Simulation summary

Ca4ZnO5 (I4), +5.4% shear strain between [001] and [110] / r²SCAN+rVV10 / calculated Eg 3.76 eV
Hg5CdS2Se4 (#1) / HSE / calculated Eg 0.27 eV
NbTl2FrS4 (#121), uniaxial strain ∥ [110]: +0.8% / HSE / calculated Eg 3.35 eV
GaAu2CdBa (#119) / HSE12 / calculated Eg 0.00 eV
Al9WNbZr (#42) / r²SCAN / calculated Eg 0.00 eV
ordered GaAs0.5Sb0.5 (#166) / r²SCAN / calculated Eg 0.00 eV; vs observed: GaAs0.5Sb0.5 (alloy, F-43m): band gap 0.81 eV
Sn2AsS (#166) / HISS / calculated Eg 0.00 eV
Pd3ScMg2 (#123), uniaxial strain ∥ [110]: +1.5% / HSE / calculated Eg 0.00 eV
Lu2YF3Br6 (#12), uniaxial strain ∥ [001]: -1% / HSE06+D3(BJ) / calculated Eg 4.85 eV
HfGeN2O (#107) / HSE / calculated Eg 1.10 eV
Si3GeS8 (I-42m) / HISS+SOC / calculated Eg 2.89 eV
Al3As2Sb (#36), using the Ga3As2Sb cell parameters / HSE / calculated Eg 1.91 eV
Tl2RuIr3Sc6 (#107) / r²SCAN / calculated Eg 0.00 eV
CdMgSTe (#160) / evGW0@PBEsol / calculated Eg 1.75 eV
AlIn2Y2N5 (#166) / RS-DDH / calculated Eg 2.39 eV
Cu3Au-type MnNi3, using the Ni3Pd cell parameters / LDA+SOC / calculated Eg 0.00 eV; vs observed: unstrained MnNi3 (ordered fcc, Pm-3m): band gap 0 eV (metallic, no gap)
CoSc4 (#87) / r²SCAN+rVV10 / calculated Eg 0.00 eV
Ag2ZnMgCs2Se4 (#21) / HSE / calculated Eg 2.89 eV
Ta3C2 (#164) / r²SCAN+SOC / calculated Eg 0.00 eV
M'-type yttrium orthotantalate, [010]–[100] shear strain: +1.5% / HSE / calculated Eg 5.77 eV; vs observed: YTaO4 (P2/c): optical gap 5.1 eV (at an unstated temperature, from absorption and luminescence, on a powder)
wurtzite beryllium telluride / TASK / calculated Eg 3.32 eV; vs observed: BeTe (zinc blende, F-43m): band gap 2.8 eV (300 K, indirect, optical reflection)
GaAlIn4P2As4 (#8), +0.75% biaxial strain parallel to (001) / PBE0 (remark: doubtful: the k-mesh, or the interpolation on it, may be too coarse) / calculated Eg 1.42 eV
InTaO2 (#166) / vdW-DF-C09 / calculated Eg 0.00 eV
CaZnOS (P63mc), +1.5% uniaxial strain along [11-20], other dimensions held / HSE / calculated Eg 3.96 eV; vs observed: CaZnOS (P63mc): optical gap 4.5 eV (the peak of the host exciton's band, not its onset, at 10 K, by luminescence excitation spectroscopy, on a powder)